Simulation summary

At the HSE06@PBE level, LiOH (P4/nmm) (+2% biaxial strain in the (001) plane) shows a calculated electronic band gap of 6.1 eV.

According to DFT-r2SCAN, hcp elemental iron (P6<sub>3</sub>/mmc) (uniaxial [11-20] strain of -1.5%) (remark: doubtful) has a calculated electronic band gap of 0.0 eV. In the lab, unstrained Fe (Im-3m) shows a band gap of 0 eV (a metal, no gap).

At the HSE03 level, cubic antiperovskite Ca<sub>3</sub>PbO (under an applied pressure of 1 GPa) shows a calculated electronic band gap of 0.2 eV.

According to HSEsol, K2LiSbCl6 (Fm-3m, no. 225) has a calculated electronic band gap of 3.7 eV.

According to DFT-PBE, ordered PtNiSi<sub>0.5</sub>Ge<sub>1.5</sub> (Pm) (uniaxial [010] strain of +2.4%) has a calculated electronic band gap of 0.0 eV.

At the PW91 level, nevskite (bismuth monoselenide) ((0001) biaxial strain, ε = -1.6%) shows a calculated electronic band gap of 0.0 eV.

According to r2SCAN+rVV10, Pd<sub>4</sub>Co<sub>2</sub>Si<sub>3</sub> (Amm2) has a calculated electronic band gap of 0.0 eV.

At the DFT-PBEsol level, Ir<sub>5</sub>Ni<sub>3</sub>Ge<sub>4</sub> (Pmm2) (under an applied pressure of 6 GPa) shows a calculated electronic band gap of 0.0 eV.

According to PBE0@PBE, ordered SrHf<sub>0.5</sub>Zr<sub>0.5</sub>O<sub>3</sub> (C2/m) has a calculated electronic band gap of 6.3 eV.

According to DFT (LDA), Bi<sub>3</sub>Sb (R3m) ((0001) biaxial strain, ε = +1%) has a calculated electronic band gap of 0.0 eV.

According to HSE06+D3(BJ), magnesium silicon nitride (P3m1) has a calculated electronic band gap of 2.9 eV. In experiments on MgSiN2 (wurtzite-type superstructure, orthorhombic, Pna21), the band gap is 5.6 eV (powder, X-ray absorption and emission spectroscopy).

At the DFT-PBE level, In4AlGa3N7P (Pm) (+4.5% biaxial strain in the (001) plane, other dimensions held) shows a calculated electronic band gap of 0.0 eV.

At the DFT-PBE level, ordered Hf<sub>0.75</sub>Zr<sub>0.25</sub>S<sub>0.75</sub>Se<sub>1.25</sub> (P3m1) shows a calculated electronic band gap of 0.2 eV.

At the revPBE level, Rh<sub>3</sub>Cu<sub>3</sub>Ni<sub>2</sub> (R-3m) shows a calculated electronic band gap of 0.0 eV.

According to PBE+D3, ordered ZnS<sub>0.75</sub>Se<sub>0.25</sub> (Pm) has a calculated electronic band gap of 1.9 eV.

According to GW (G0W0@PBEsol), rhombohedral barium metatitanate (R3m) has a calculated electronic band gap of 4.0 eV. In experiments on BaTiO3 (tetragonal, P4mm), the band gap is 3.3 eV.

According to DFT (LDA), Zn<sub>3</sub>Pt<sub>3</sub>Si<sub>2</sub> (Pmmm) (under an applied pressure of 8 GPa) has a calculated electronic band gap of 0.0 eV.

According to r2SCAN+D3(BJ), ordered In<sub>0.75</sub>Ga<sub>0.25</sub>P (Cm) (at the lattice parameters of In<sub>3</sub>GaAs<sub>4</sub>) has a calculated electronic band gap of 0.6 eV. As measured, In0.75Ga0.25P (P63mc) has a band gap of 1.6 eV (nanostructure, 10 K, photoluminescence assigned to band-to-band emission).

At the PBE+D3(BJ) level, cadmium indium selenide (Ama2) shows a calculated electronic band gap of 0.5 eV. In experiments on CdIn2Se4 (α, P-42m), the band gap is 1.51 eV (indirect, absorption edge).

At the WC+SOC level, ordered Hf<sub>0.5</sub>Ti<sub>0.5</sub>N (P4/mmm) shows a calculated electronic band gap of 0.0 eV.

At the DFT-r2SCAN level, ScPb<sub>2</sub>SbO<sub>6</sub> (I4/mmm) shows a calculated electronic band gap of 3.3 eV.

At the DFT-PBE level, orthorhombic zinc germanium dinitride (Pna2<sub>1</sub>) shows a calculated electronic band gap of 1.6 eV. Experimentally, it has a band gap of 3.2 eV.

At the DFT-HSE06 level, GdGa<sub>2</sub>AlO<sub>6</sub> (R3) (at the lattice parameters of InGa<sub>2</sub>AlO<sub>6</sub>) shows a calculated electronic band gap of 5.3 eV.

At the GW (G0W0@PBE) level, beta-cristobalite silicon(IV) oxide (I-42d) (+1.5% biaxial strain in (001), no Poisson relaxation) shows a calculated electronic band gap of 8.7 eV. Experiment gives unstrained SiO2 (quartz, P3121) a band gap of 9.0 eV (approximate).

According to r2SCAN0, ordered Cd<sub>0.25</sub>Zn<sub>0.75</sub>Te (R3m) has a calculated electronic band gap of 2.6 eV.

According to HSE06@PBE, Ta2O5 (I4/mmm) (at 20 GPa) has a calculated electronic band gap of 3.5 eV. Experimentally, Ta2O5 (phase not stated) at ambient pressure has a band gap of 4.2 eV (300 K).

According to GLLB-SC, a two-dimensional (2D) nanosheet of gallium monosulfide (uniaxial ΔL/L<sub>0</sub> = -0.75% along the in-plane direction orthogonal to a shortest lattice vector) has a calculated electronic band gap of 4.0 eV.

According to DFT-r2SCAN, Ru<sub>3</sub>IrO<sub>8</sub> (Cmmm) has a calculated electronic band gap of 0.0 eV.

At the DFT-PBE level, Ti2NbN3 (C2/m) (-3% biaxial strain in the (001) plane) shows a calculated electronic band gap of 0.0 eV.

At the revPBE level, TiAl3O6 (R3) shows a calculated electronic band gap of 0.0 eV.

According to HSE06@PBE, SnSiO4 (Pmn21) (+0.75% biaxial strain in the (100) plane) has a calculated electronic band gap of 3.8 eV.

According to revPBE, ScInAl2N4 (Pm) has a calculated electronic band gap of 2.2 eV.